{"formula": "wurtzite InP", "sg": "P63mc", "xc": "HSE06@PBE", "theoretical E_gap [eV]": 1.2, "experiment": "InP (P63mc): band gap = 1.42 eV (nanostructure, 300 K, photoluminescence)"}